| formula | symmetry | system | measured | theory | remark | result |
|---|---|---|---|---|---|---|
| Au2BrI | - | sheet | - | rMGGAC | - | calculated maximum bandgap in the neighbourhood of the Fermi energy 2.398 eV; calculated E_LUMO − E_HOMO 2.398 eV |
| 6H-silicon carbide | - | Sn-for-C substitution (SnC) (site 3 of 3), 1 in every 24 substituted | undoped SiC (6H, P63mc): band gap = 2.86 eV (298 K, indirect) | AM05 | doubtful: the cell, or its vacuum, may be too small for this result | calculated maximum bandgap in the neighbourhood of the Fermi energy 0.249 eV; calculated E_LUMO − E_HOMO 0.000 eV |
| beta-nickel(II) pyrophosphate | - | neutral vacancy on the O sublattice (VO) (site 2 of 3), 33-atom simulation cell | - | DD-r2SCANH | not the ground state | calculated maximum bandgap in the neighbourhood of the Fermi energy 4.575 eV; calculated E_LUMO − E_HOMO 4.575 eV; total magnetic moment per cell 12 Bohr magnetons; highest spin magnetic moment among all atomic sites 1.810 Bohr magnetons |
| Cd7HgSe7Te | Cm, #8 | neutral vacancy on the Se sublattice (VSe) (site 5 of 7), 32-atom simulation cell | - | HSE06 hybrid DFT | - | calculated maximum bandgap in the neighbourhood of the Fermi energy 1.379 eV; calculated E_LUMO − E_HOMO 1.379 eV |
| Sc5In2N7 | C2/m | Mg substituting for Sc (site 1 of 3), 1 in 10 | - | BLYP | - | calculated maximum bandgap in the neighbourhood of the Fermi energy 1.043 eV; calculated E_LUMO − E_HOMO 0.000 eV |
| MgSe (magnesium selenide) | Pmmn, #59 | - | MgSe (zincblende, F-43m): band gap = 4.0 eV | TASK | - | calculated maximum bandgap in the neighbourhood of the Fermi energy 5.026 eV; calculated E_LUMO − E_HOMO 5.026 eV |
| M-type lutetium tantalate | C2/c, #15 | Re-for-Lu substitution (ReLu), x_Re = 12.5% | - | N12 | - | calculated maximum bandgap in the neighbourhood of the Fermi energy 2.280 eV; calculated E_LUMO − E_HOMO 0.058 eV |
| AcPtI | - | Br substituting for I in a sheet, 5.56% Br | - | HSE06 hybrid DFT | doubtful: the step to a band edge, which was taken from another method's bands, may not hold here | calculated maximum bandgap in the neighbourhood of the Fermi energy 1.022 eV; calculated E_LUMO − E_HOMO 1.022 eV |
| Cd5Se3Te2 | Cm, #8 | - | CdSe0.6Te0.4 (hexagonal, P63mc): band gap = 1.55 eV (film, optical absorption) | HISS | - | calculated maximum bandgap in the neighbourhood of the Fermi energy 1.296 eV; calculated E_LUMO − E_HOMO 1.296 eV |
| HfV2O7 | Pa-3 | Sc substituting for Hf, 1 in 4 | - | HSE06 hybrid DFT | - | calculated maximum bandgap in the neighbourhood of the Fermi energy 3.932 eV; calculated E_LUMO − E_HOMO 0.000 eV; total magnetic moment per cell 1 Bohr magnetons; highest spin magnetic moment among all atomic sites 0.083 Bohr magnetons |
| In3Ga2P4As | I-4m2, #119 | - | - | DFT-LDA | - | calculated maximum bandgap in the neighbourhood of the Fermi energy 0.400 eV; calculated E_LUMO − E_HOMO 0.400 eV |
| KAlSiO4 | I-4, #82 | - | - | HSEsol | - | calculated maximum bandgap in the neighbourhood of the Fermi energy 6.326 eV; calculated E_LUMO − E_HOMO 6.326 eV |